{"compound": "FeCoNi2", "space_group": "F-43m", "method": "WC", "net magnetization [Bohr magnetons per atom]": 1.40}
{"compound": "Cr2OSI2", "space_group": "#25", "method": "r2SCAN+rVV10", "net magnetization [Bohr magnetons per atom]": 1.00}
{"compound": "VSnTiSe6", "space_group": "#156", "method": "DFT-PBE", "net magnetization [Bohr magnetons per atom]": 0.12}
{"compound": "MnCoO3", "space_group": "R-3", "method": "DFT-PBE", "net magnetization [Bohr magnetons per atom]": 0.00, "experiment": "saturation moment per atom 0.14 μB (ilmenite, approximate, per formula unit)"}
{"compound": "copper manganese tin sulfide", "space_group": "#42", "method": "WC", "net magnetization [Bohr magnetons per atom]": 0.00, "experiment": "Cu2MnSnS4 (I-42m): saturation moment per atom 0.5875 μB (in a saturating field, 1.4 K, vibrating-sample magnetometry)"}
{"compound": "Nb6Co16Ge7", "space_group": "#225", "method": "DFT-PBE", "net magnetization [Bohr magnetons per atom]": 0.03}
{"compound": "CoB2SnO6", "space_group": "#148", "method": "PBE+U", "net magnetization [Bohr magnetons per atom]": 0.30, "experiment": "saturation moment per atom 0.213 μB (powder, in a saturating field, 1.8 K, saturation magnetization in fields up to 14 T)"}
{"compound": "Fe3Co3Pb2C2", "space_group": "#47", "method": "DFT-PBEsol", "net magnetization [Bohr magnetons per atom]": 0.58}
{"compound": "ThFe2", "space_group": "#227", "system": "at 9 GPa", "method": "r2SCAN+rVV10", "net magnetization [Bohr magnetons per atom]": 1.16}
{"compound": "La2FeAlO6", "space_group": "#148", "method": "rSCAN", "net magnetization [Bohr magnetons per atom]": 0.50}
{"compound": "Ni3Au", "space_group": "Fm-3m", "method": "PW91", "net magnetization [Bohr magnetons per atom]": 0.39, "experiment": "Ni0.75Au0.25 (alloy, Fm-3m): saturation moment per atom 0.32 μB (quenched solid solution, from saturation magnetisation extrapolated to 0 K)"}
{"compound": "CoAgCu2", "space_group": "P4/mmm", "system": "at 7.5 GPa", "method": "r2SCAN+rVV10", "net magnetization [Bohr magnetons per atom]": 0.45}
{"compound": "MnCl2", "system": "sheet", "method": "DFT-PBE", "net magnetization [Bohr magnetons per atom]": 1.67}
{"compound": "Li2MnF6", "space_group": "P-31c", "system": "spins ferromagnetic", "method": "DFT-PBE", "net magnetization [Bohr magnetons per atom]": 0.33}
{"compound": "GeCrTe3", "space_group": "R-3", "system": "-1% biaxial strain in the (0001) plane", "method": "PBE+D3(BJ)", "net magnetization [Bohr magnetons per atom]": 0.60, "experiment": "unstrained GeCrTe3 (layered van der Waals honeycomb, R-3): saturation moment per atom 0.6 μB (single crystal, 2 K, isothermal magnetization)"}
{"compound": "CdCrMnO4", "space_group": "#15", "method": "DFT-PBEsol", "net magnetization [Bohr magnetons per atom]": 0.00}
{"compound": "cobalt", "space_group": "#229", "method": "DFT (LDA)", "net magnetization [Bohr magnetons per atom]": 1.67, "experiment": "saturation moment per atom 1.41 μB (bcc)"}
{"compound": "PbFe2TiO6", "space_group": "#146", "system": "+1% biaxial strain in the (0001) plane", "method": "PBE+U", "net magnetization [Bohr magnetons per atom]": 0.00}
{"compound": "sodium ferrate(V)", "space_group": "#31", "system": "+1.6% biaxial strain in the (001) plane", "method": "DFT-PBE", "net magnetization [Bohr magnetons per atom]": 0.38}
{"compound": "V2SiO5", "space_group": "#36", "method": "PBE+U", "net magnetization [Bohr magnetons per atom]": 0.00}
{"compound": "Na4Ag2Co3O6", "space_group": "#15", "method": "DFT-r2SCAN", "net magnetization [Bohr magnetons per atom]": 0.20}
{"compound": "Y2Mn2O7", "space_group": "Fd-3m", "method": "DFT (LDA)", "net magnetization [Bohr magnetons per atom]": 0.55, "experiment": "saturation moment per atom 0.4818 μB (powder, 5 K, magnetization versus field)"}
{"compound": "Ca2FeMoAs4", "space_group": "P-4m2", "system": "at 6 GPa", "method": "DFT-PBE", "net magnetization [Bohr magnetons per atom]": 0.29}
{"compound": "TbSnAs", "space_group": "#187", "method": "DFT-PBEsol", "net magnetization [Bohr magnetons per atom]": 1.91}
{"compound": "copper metavanadate", "space_group": "#2", "system": "+1.5% biaxial strain in the (010) plane", "method": "DFT-PBE", "net magnetization [Bohr magnetons per atom]": 0.11}
{"compound": "tricobalt tetraselenide", "space_group": "#12", "method": "DFT-PBE", "net magnetization [Bohr magnetons per atom]": 0.01}
{"compound": "W4MnSi", "space_group": "#124", "method": "DFT-PBE", "net magnetization [Bohr magnetons per atom]": 0.14}
{"compound": "KYCrO4", "space_group": "#57", "method": "PBE+U", "net magnetization [Bohr magnetons per atom]": 0.00}
{"compound": "Hf2Ti2VN5", "space_group": "#44", "method": "vdW-DF", "net magnetization [Bohr magnetons per atom]": 0.11}
{"compound": "ordered Rb1.5K0.5MnF6", "space_group": "#115", "method": "PBE+U", "net magnetization [Bohr magnetons per atom]": 0.33}
{"compound": "Sr4NiV2O10", "space_group": "#139", "method": "DFT-r2SCAN", "net magnetization [Bohr magnetons per atom]": 0.11}
{"compound": "MnFeAs", "space_group": "#129", "method": "DFT-PBEsol", "net magnetization [Bohr magnetons per atom]": 0.00}